Calculated properties

MgBrCl [P21/c, no. 14]; an optimally tuned hybrid with spin-orbit coupling; computed bandgap: 8.12 eV
PbLuAgF6 [Imm2, no. 44]; HSE; computed bandgap: 5.15 eV
Li2V(PO4)F [C2/c]; r2SCAN+U; computed bandgap: 3.21 eV
Ti2(CN2)N2 [P-3m1, no. 164]; r²SCAN; computed bandgap: 1.13 eV
Ba(OH)2·H2O [Pm]; GGA-PBEsol; computed bandgap: 4.58 eV
Cs3Sn2Br7 [I4/mmm, no. 139], start: r²SCAN; GW (G₀W₀@r2SCAN); computed bandgap: 2.03 eV
CrGaB [Cmcm, no. 63]; GGA-PBE; computed bandgap: 0.00 eV
Na2Sr2NCl3 [R-3m, no. 166]; HSE; computed bandgap: 2.82 eV
K2CoPdF6 [P-1]; r2SCAN+U; computed bandgap: 1.47 eV
Al2CrS4 [I222]; r²SCAN; computed bandgap: 0.52 eV
Mg3I2Cl4 [Cmce, no. 64]; r2SCAN+rVV10; computed bandgap: 5.26 eV
RaCd2As2 [P-3m1]; HSE; computed bandgap: 0.71 eV
Ba2HfF8 [Pnma]; HSE; computed bandgap: 9.20 eV
BaZrB2S6 [R-3, no. 148]; r2SCAN+rVV10; computed bandgap: 1.98 eV
FeNiB [Ima2]; r²SCAN; computed bandgap: 0.00 eV
ZnAl3ZrN5 [R3m, no. 160]; HSE; computed bandgap: 3.19 eV
Na2Mg(SO3)2·2H2O [P-1, no. 2]; HSE06+D3; computed bandgap: 6.62 eV
CuPt-ordered In0.5Ga0.5P [R3m, no. 160]; HSE06 with spin-orbit coupling; computed bandgap: 1.45 eV; vs experimental value: band gap 1.85 eV (CuPt-ordered, 298 K, ordered alloy, smallest gap observed)
KY2CuSe4 [Cmcm, no. 63]; HSE; computed bandgap: 1.68 eV
CaAl2S4 [I-4, no. 82]; DD-RSH-CAM; computed bandgap: 5.94 eV; vs experimental value: CaAl2S4 (Fddd): band gap 4.63 eV (single crystal, 300 K, optical energy gap)
LiLuTe2 [R-3m, no. 166]; HSE; computed bandgap: 1.70 eV
EuTiO3Cl [C2/m, no. 12]; r²SCAN; computed bandgap: 0.41 eV
IrPt2B2 [R3m, no. 160]; r²SCAN; computed bandgap: 0.00 eV
GeTe [R-3m, no. 166]; r2SCAN+D4; computed bandgap: 0.00 eV; vs experimental value: GeTe (amorphous): optical gap 0.5 eV (300 K, photon energy where absorption coefficient is 100 cm-1, optical absorption)
LiVN2 [P4/nmm, no. 129]; HSE; computed bandgap: 0.80 eV
BPO4 [Pc, no. 7]; GGA-PBE; computed bandgap: 6.90 eV
NaCo3O6 [Cmcm, no. 63]; r2SCAN+U; computed bandgap: 1.64 eV
K2Sr2NF3 [R-3m, no. 166]; an optimally tuned hybrid with spin-orbit coupling; computed bandgap: 3.14 eV
Rb2TlLuF6 [P-1, no. 2]; HSE; computed bandgap: 5.92 eV
KAgNiF6 [F-43m]; DD-r2SCANH with spin-orbit coupling; computed bandgap: 4.50 eV
AgRhP2Se6 [P2/c]; GW (G₀W₀@r2SCAN); computed bandgap: 1.87 eV
NaB2H7 [Pnn2, no. 34]; r²SCAN; computed bandgap: 6.17 eV